* Pt3Cu (Pmmm), -1.2% uniaxial strain along [001]: DFT-PBE volume 15 Å³/atom
* ordered YIn0.5Ga0.5O3 (R3): AM05 (remark: doubtful: it includes the strain energy of another functional's geometry) formation energy -2.5 eV/atom
* WHfEuKO6 (F-43m): DFT-PBEsol density 8.356 g/cm³, mean distance to the nearest neighbour 2.137 Å, lattice constant a 8.022 Å, mean distance from the K site to its 12 nearest neighbours 2.837 Å
* NbCrAlC (P-6m2): DFT-r2SCAN lattice constant a 2.990 Å, lattice constant c 13.24 Å, density 5.956 g/cm³, mean distance to the nearest neighbour 2.225 Å, shortest distance from Nb to its first shell of neighbours 2.178 Å, longest distance from Nb to its first shell of neighbours 2.178 Å
* gallium monoarsenide: PBE+D3(BJ) shear modulus (Hill average) 42.04 GPa, Young's modulus (Hill average) 104.5 GPa, energy relative to the wurtzite structure -13.38 meV/atom, Poisson's ratio (Hill average) 0.243, Vickers hardness (empirical estimate) 6.348 GPa; vs experimental value: shear modulus 46.6 GPa, Young's modulus 124 GPa, Poisson's ratio 0.24, Knoop hardness 750 kgf/mm² (50 g load)
* NiCoRu2Si8 (P2/m): DFT (LDA) formation energy -0.4 eV/atom
* Te (P4/mmm): LDA (VWN) density of states within about 0.4 eV of the Fermi level 0.581 states/eV per atom
* Sc2GaN3 (P-3m1), -0.5% biaxial strain in the (0001) plane: PET-OMAD-S (machine-learned potential) volume 10 Å³/atom
* ordered Hf0.5Zr0.5AuAl (P-62m): DFT-PBEsol formation energy -0.6 eV/atom
* AlFe3O6 (R3): DFT-PBE hole mass (harmonic mean over directions) 1.342 m_e, largest spin moment on one atom 3.773 μB
* PbFCl-type barium hydride chloride: DFT-PBE theoretical band gap 3.5 eV
* FeCuSi2 (Pmn21): PET-OMat-S (machine-learned potential) (remark: doubtful: it relaxed to a cell whose proportions differ from the given one's by over 8%) formation energy -0.2 eV/atom
* Sc2Ge2Te5 (P-3m1), -3.6% uniaxial strain along [0001]: rev-vdW-DF2 mean transverse strain 0.897 %
* wurtzite AlP (P63mc): DFT-PBEsol lowest optical phonon at the zone centre (negative if imaginary) 99.07 cm⁻¹
* AgW6 (Fmmm): GFN1-xTB (tight binding) volume 17 Å³/atom
* HgSc2S4 (P-42m): DFT-r2SCAN volume 26 Å³/atom
* PtWSe4, two-dimensional structure: DFT-PBE density of states within about 0.2 eV of the Fermi level 0.503 states/eV per atom
* TiSiC2 (P3m1): DFT (LDA) (remark: doubtful) hole mass (harmonic mean over directions) 1.816 m_e
* InI (Cmcm): DFT-PBEsol volume 35 Å³/atom; vs experimental value: volume 37.20 Å³/atom (diffraction)
* SbI2 (I4/mmm): PBE+D3(BJ) density 6.447 g/cm³, mean distance to the nearest neighbour 3.294 Å, lattice constant a 3.740 Å, lattice constant c 13.83 Å, mean distance from the Sb site to its 8 nearest neighbours 3.294 Å
* TaNbAs2 (Imm2), +0.5% biaxial strain in the (001) plane: DFT-r2SCAN (remark: without LO-TO splitting) highest zone-center phonon frequency 263 cm-1
* ordered InP0.5As0.5 (Cm), +1% uniaxial strain along [100]: GFN1-xTB (tight binding) volume 27 Å³/atom
* Ge3N2P2 (P21/m): PET-OMat-S (machine-learned potential) volume 17 Å³/atom
* ordered GaP0.5As0.5 (Pmn21), on the lattice of In2PAs: DFT-r2SCAN bulk modulus 21 GPa